RbScGeBr6 [P312] | r2SCAN | highest Γ-point phonon frequency of the simulation cell: 251.7 1/cm
Al$_2$PAs [P$\bar{4}$m2] | PBEsol on HSE06 bands + spin-orbit coupling | μ$_n$ (directional avg., T = 300 K): 485.2 cm² V⁻¹ s⁻¹ | 300 K electron mobility parallel to the basal plane: 515.0 cm² V⁻¹ s⁻¹ | electron mobility μ$_e$ in the c direction at 300 K: 425.6 cm² V⁻¹ s⁻¹ | average electron mobility in the strained plane at 300 K: 470.3 cm² V⁻¹ s⁻¹ | electron mobility perpendicular to the strained plane at 300 K: 515.0 cm² V⁻¹ s⁻¹ | isotropically averaged hole mobility (T = 300 K): 162.1 cm² V⁻¹ s⁻¹
TiPd$_2$ [Immm] | PBEsol (remark: without LO-TO splitting) | ω$_{max}$(Γ): 209 1/cm
Hf$_2$RuCu [Fm$\bar{3}$m] | LDA | volume per atom: 16.1 A^3/atom
TiRuCN [Pmm2] | r2SCAN | formation enthalpy: -0.26 eV atom⁻¹
beta-BeO | r2SCAN | calculated lowest direct band-gap energy E$_{dir}$: 8.117 eV [expt.: BeO (wurtzite, P63mc): band gap 10.6 eV]
Cs$_2$NaRhI$_4$Br$_2$ [C2/m] | PBEsol (remark: without LO-TO splitting) | ω$_{max}$(Γ): 240 1/cm
HfNbSi$_2$C$_4$ [P3m1], under biaxial strain of -2.25% in the (0001) plane | mBEEF | density of states N(E) averaged over approximately E$_F$ ± 0.2 eV: 0.369 states/eV per atom | strain energy E$_s$: 15.47 meV per atom | direction-averaged in-plane stress σ$_{ip}$ (positive for tension): -8.963 GPa
CuRh$_2$Pt [I4/mmm], same cell size and shape as IrRh$_2$Pt | PBEsol | bulk resistivity × MFP, basal plane: 8.292 10⁻¹⁶ Ω m² | ρ$_{0λ}$ along c: 14.94 10⁻¹⁶ Ω m²
Zn$_5$Se$_4$Te [R3m] | r2SCAN | calculated band gap E$_g$: 0.98 eV
MgSbSeSI [C2/m] | DD-r²SCANH | calculated band gap E$_g$: 2.14 eV
Ta$_3$NbRh$_4$In$_2$ [Amm2] | r²SCAN+rVV10 | density of states N(E) averaged over approximately E$_F$ ± 0.4 eV: 0.667 states/eV per atom